Mg2Zr3N5 (C2/m) / OFR2 / enthalpy of formation -1.6 eV atom⁻¹
H6Si2C2O3 (P321) / HSE06+D3 / calculated band gap Eg 6.7 eV
cesium copper thorium sulfide Cs2Cu2ThS4 (Pbam), (110) face / r2SCAN meta-GGA / IP 3.5 eV
NiCoO2 (R-3m) / r²SCAN+U / V/N 10 Å³ per atom
copper indium sulfide Cu2InS3 (Cc) / r2SCAN meta-GGA / decomposition energy ΔEd (compound minus competing phases) 10 meV/atom / crystal binding energy relative to isolated atoms 3.70 eV atom⁻¹ / total DOS at the Fermi energy 0.55 per eV per atom
Cs3SiB11H2 (Cmcm) / r²SCAN+rVV10 / density 3.75 g/cc / decomposition energy ΔEd (compound minus competing phases) 23 meV/atom / crystal binding energy relative to isolated atoms 4.95 eV atom⁻¹
yttrium osmium oxide Y2OsO6 (P42/mnm) / r2SCAN meta-GGA (remark: the magnetic order is undecided) / maximum on-site magnetic moment 0.92 μ_B / magnetisation μ0M 0.19 T / FM stabilisation energy against the most favourable competing order 0.0 meV per magnetic atom
(210)-oriented lithium nitrate surface (P4332) / r²SCAN+rVV10 / surface energy 0.2 J/m^2
TlCa15ScSi7O32 (Pm) / PBE0 / enthalpy of formation -3.1 eV atom⁻¹
HfNiSb (F-43m) / r2SCAN meta-GGA / V/N 19 Å³ per atom
Ba3HgFe4(SO4)8 (P-3) / r²SCAN+U / enthalpy of formation -1.9 eV atom⁻¹
WMnB (Pnma) / r2SCAN meta-GGA / compression modulus 307 GPa
intermetallic OsAl6 (Cmcm) / r2SCAN meta-GGA / magnetic moment 0.0 Bohr magnetons per atom
(130)-oriented ordered SbTe0.5Se2.5 surface (Cmcm) / RPBE (remark: relaxed again to a b axis 17% longer than its try's) / *OH adsorption energy ΔE from RPBE 1.00 eV
Sr2MgTeO6 (C2/m) / r2SCAN meta-GGA / magnetic moment 0.0 Bohr magnetons per atom
vanadium cobalt zinc silicide V12Co8ZnSi3 (R-3m) / r2SCAN meta-GGA / compression modulus 215 GPa
(100)-oriented zinc silicon nitride surface (P-4m2) / r2SCAN meta-GGA / surface energy 2.5 J/m^2
tin vanadium oxide Sn5V6O24 (R3) / r2SCAN meta-GGA / self-trapping energy of the electron polaron 0.67 eV / energy of the self-trapped electron level below the conduction band edge 1.63 eV / E_CBM − E_level for an electron self-trapped on vanadium 1.63 eV
ordered Li2Te0.75S0.25 (I4/mmm) / r2SCAN meta-GGA / decomposition energy ΔEd (compound minus competing phases) 27 meV/atom
CaAlSiN3 (Cc) / DD-r²SCANH / calculated band gap Eg 5.6 eV; vs experiment: CaAlSiN3 (alloy, Cmc21): band gap = 5.0 eV
calcium orthostannate (Pbam) / r2SCAN meta-GGA / enthalpy of formation -2.7 eV atom⁻¹
(106)-oriented Cd6ZnSb2Te4 surface (C2) / r²SCAN+rVV10 / IP 5.0 eV
intermetallic LuZrBi2 (P-3m1) / r²SCAN+rVV10 / magnetic moment 0.0 Bohr magnetons per atom
Ga(OH)2F (P21/c) / vdW-DF3-opt2 / magnetic moment 0.0 Bohr magnetons per atom
barium beryllium oxide Ba3BeO4 (R-3c), (0001) face / r2SCAN meta-GGA / surface energy 0.6 J/m^2
titanium tantalum boride TiTaB2 (Amm2) / r2SCAN meta-GGA / magnetic moment 0.0 Bohr magnetons per atom
zinc tin sulfide Zn15SnS16 (I-43m), (211) face / r2SCAN meta-GGA (remark: may be polar) / surface energy 0.6 J/m^2
RbKBeSiSe4 (F222) / r²SCAN+rVV10 / area-weighted mean surface energy from the Wulff construction 0.28 J/m^2 / area fraction of the dominant facet family in the Wulff shape 41 % / Wulff shape flatness 1.02 / Wulff shape elongation 2.69 / equilibrium morphology sphericity 0.82 / formation energy E_f of 5 nm NPs -1.017 eV atom⁻¹
SrTa19Ru10 (P4/mmm) / r2SCAN meta-GGA (remark: the magnetic order is undecided) / magnetic moment 0.0 Bohr magnetons per atom
KTaAs2 (P-4m2) / r²SCAN+rVV10 / V/N 32 Å³ per atom
barium strontium titanium oxide BaSrTiO4 (Pnma), lanthanum substitutional on strontium (La_{Sr}) / the study of a defect (r²SCAN, against HSE06's band edges) / defect formation energy E_f (EF at midgap, most favorable chemical potentials) -2.27 eV
Si5O(AsO4)6 (R-3) / r²SCAN+rVV10 / V/N 13 Å³ per atom